First-principles data

Crystal, Symmetry, Functional, Length of lattice vector a [Å], Lattice parameter c [Å], Crystal density [g/cm^3], Nearest-neighbor distance averaged over all atoms [Å], avg. distance from Mn to its 13 NNs [Å], experiment
MnPdGe, P-62m, PBEsol, 6.997, 3.023, 9.094, 2.545, 2.785, a = 6.645 Å